First-principles data

Compound & Space group & System & expt. & Theory & Remark & Result \\
\hline
tetragonal Ti$_{2}$NiPtAl$_{10}$ & I4/mmm & - & - & r2SCAN+rVV10 & - & energy of formation -0.51 eV per atom \\
monoclinic In$_{2}$BiSbTe$_{4}$ & P2/m & point defect P$_{\mathrm{Te}}$ (next to 2 Bi, 3 In and 1 Sb), substitution level 1/16 & - & DFT (PBEsol) & - & theoretical gap between filled and empty levels 0.000 eV \\
(11$\bar{2}$0) hexagonal BaAgSi surface & P6$_{3}$/mmc & slab thickness = 6.6 Å & - & r2SCAN+SOC & - & surface energy 0.79 J/m² \\
FeB-type TiSi & Pnma & - & a = 6.55, b = 3.64, c = 4.99 Å (published cell of synthetic TiSi, on the paper's own axes) & r2SCAN meta-GGA & - & lattice constant a 6.504 Å; lattice constant b 3.635 Å; lattice constant c 4.988 Å \\
Ac2O3 & P-3m1 & S substituting for O (6-fold site), 1 in 27 & - & HSE06 hybrid DFT & - & lattice constant a 4.093 Å; lattice constant c 6.444 Å; mean distance from the doped site to its 6 nearest neighbours 2.946 Å; change in volume per atom 2.748 % \\
V$_{2}$IrC & - & (11$\bar{2}$0)-oriented film, ~7 Å thick, indexed on the ordered crystal's axes, outermost Ir replaced by Cu & - & r2SCAN meta-GGA & - & work function 3.89 eV \\
(010) monoclinic HgZn$_{4}$S$_{2}$Te$_{3}$ surface & Cm & slab thickness = 6.2 Å & - & DFT (PBEsol) & - & surface energy 0.31 J/m² \\
monoclinic GeSi$_{4}$C$_{4}$Sn & Cm & point defect V$_{\mathrm{C}}^{0}$ (4-fold site), 30-atom host supercell, chemical potentials taken from the elemental phases & - & DFT-LDA & doubtful: it includes the strain energy of another functional's geometry & defect formation energy 3.31 eV \\
rhombohedral Mg$_{4}$Au$_{3}$Cu & R$\bar{3}$m & point defect Ga$_{\mathrm{Au}}$ (14-fold site), substitution level 1/12 & - & r2SCAN meta-GGA & - & substitution energy 0.96 eV \\
rhombohedral Hf$_{8}$CN$_{4}$ & R$\bar{3}$m & point defect S$_{\mathrm{N}}$ (site 2 of 2), substitution level 1/8 & - & HSE06 hybrid DFT & - & density of states within about 0.4 eV of the Fermi level 0.355 states/eV per atom \\
orthorhombic tantalum pentoxide & Cmmm & point defect Rh$_{\mathrm{Ta}}$, substitution level 1/12 & - & r2SCAN meta-GGA & - & substitution energy 9.51 eV \\
(10$\bar{1}$0) rhombohedral iridium trifluoride surface & R$\bar{3}$c & slab thickness = 7.1 Å & - & HSE06 hybrid DFT & - & electron affinity 5.64 eV \\